Calculations on HfTiMoNi (space group P4mm) with PET-OMat-S (machine-learned potential) yield a bulk modulus of 153 GPa.
With GW (G₀W₀@HSE06), we obtain for CaMgBiBr (space group R-3m) (lattice fixed to that of CaMgBiI) a theoretical band gap of 2.31 eV.
Calculations on KAlSbH (space group R3m) with WC yield a hole mass (harmonic mean over directions) of 0.259 m_e, a shear modulus (Hill average) of 16.05 GPa, a Young's modulus (Hill average) of 40.29 GPa, an elastic constant C11 of 65.68 GPa and an elastic constant C12 of 22.90 GPa.
With r²SCAN, we obtain for SrMg<sub>2</sub>Bi<sub>2</sub> (space group I4/mmm) (remark: without LO-TO splitting) a top optical phonon of 251 cm-1.
With AFQMC, we obtain for barium dicarbide (space group C2/m) a cohesive energy of 5.769 eV/atom.
Calculations on MnFeIn<sub>2</sub> (space group Fm-3m) with PET-OMat-S (machine-learned potential) yield a volume of 16.9 Å³/atom.
Calculations on AgCd2Ga (space group R3m) with r²SCAN yield a density of states within about 0.2 eV of the Fermi level of 0.284 states/eV per atom and a mean Fermi velocity of 10.37 10⁵ m/s.
With GGA-PBEsol, we obtain for lithium tetrabromozincate (space group P-42m) (remark: without LO-TO splitting) a top optical phonon of 332 cm-1.
With r²SCAN, we obtain for Mg2CdHgS2Se2 (space group Pmm2) (+3% biaxial strain in the (010) plane) a longest distance from Mg to its first shell of neighbours of 2.584 Å and a strain normal to the (010) plane of -2.642 %.
Calculations on Ti<sub>3</sub>Cu<sub>4</sub> (space group I4/mmm) (uniaxial strain ∥ [001]: +1%, transverse dimensions constant) with r²SCAN yield a density of states within about 0.2 eV of the Fermi level of 0.404 states/eV per atom, a spin polarisation near the Fermi level of -4.92 %, a largest spin moment on one atom of 0.402 μB, an energy relative to the unstrained cell of 0.963 meV/atom and a uniaxial stress, positive in tension of 2.128 GPa. Measurements on unstrained Ti3Cu4 (I4/mmm) find an ordered moment of 0.17 μB (single crystal, for Ti, 5 K, single-crystal neutron diffraction).
With r²SCAN, we obtain for Ti<sub>2</sub>PdAl<sub>8</sub> (space group P4/mmm) an energy of formation of -0.45 eV/atom.
With GGA-PBEsol, we obtain for AuGaTe2 (space group I-42d) (on the lattice of AuAlTe2) a lowest optical phonon at the zone centre (negative if imaginary) of 24.21 cm⁻¹.
With rMS-RPBEl, we obtain for Cs2Ag2TiSe4 (space group C222) a mean electron mass of 0.97 m_e.
With PET-OMat-S+D3(BJ) (machine-learned potential), we obtain for LaSb<sub>2</sub>O<sub>4</sub>Cl (space group P4/mmm) a shear modulus (Hill average) of 30.47 GPa, a Young's modulus (Hill average) of 80.11 GPa, an elastic constant C11 of 168.1 GPa, an elastic constant C12 of 78.58 GPa, an elastic constant C13 of 28.91 GPa and an elastic constant C33 of 90.57 GPa.
Calculations on Li<sub>4</sub>AgNI<sub>2</sub> (space group Immm) with PET-MAD-S 1.6 (machine-learned potential) yield a bulk modulus of 28 GPa.
Calculations on ordered CdS<sub>0.4</sub>Se<sub>0.4</sub>Te<sub>0.2</sub> (space group R3m) with r²SCAN yield a volume of 22.8 Å³/atom.
With MACE-MPA-0 (machine-learned potential), we obtain for K<sub>2</sub>LiSb (space group F-43m) a bulk modulus of 21 GPa.
With r²SCAN, we obtain for ZrNi<sub>5</sub> (space group Cmmm) (lattice fixed to that of TiNi<sub>5</sub>) a density of states within about 0.2 eV of the Fermi level of 0.870 states/eV per atom.
With r²SCAN, we obtain for Mg<sub>3</sub>S<sub>2</sub>Se (space group Immm) a volume of 18.6 Å³/atom.
Calculations on pyrite-type SiN<sub>2</sub> ((001)-plane biaxial strain: +2.4%) with MACE-MPA-0 (machine-learned potential) yield an energy relative to the unstrained cell of 14.24 meV/atom and a mean in-plane stress, positive in tension of 11.83 GPa.
Calculations on Ir<sub>3</sub>Zn (space group Cmmm) with GGA-PBEsol yield a bulk modulus of 308 GPa.
With GGA-PBEsol, we obtain for BaPdSnSi2 (space group I4mm) a volume of 21.8 Å³/atom.
Calculations on Cu2HgGeSe2Te2 (space group Fmm2) with PET-MAD-S 1.6 (machine-learned potential) yield a shear modulus (Hill average) of 20.91 GPa, a Young's modulus (Hill average) of 55.59 GPa, a Poisson's ratio (Hill average) of 0.329, a longitudinal speed of sound in a polycrystal of 3.554 km/s, a transverse speed of sound in a polycrystal of 1.794 km/s and an elastic Debye temperature of 202.2 K.
Calculations on MgLa3Y2 (space group P4/mmm) (+1.5% uniaxial strain along [110], other dimensions held) with GGA-PBEsol yield a lowest optical phonon at the zone centre (negative if imaginary) of 50.22 cm⁻¹.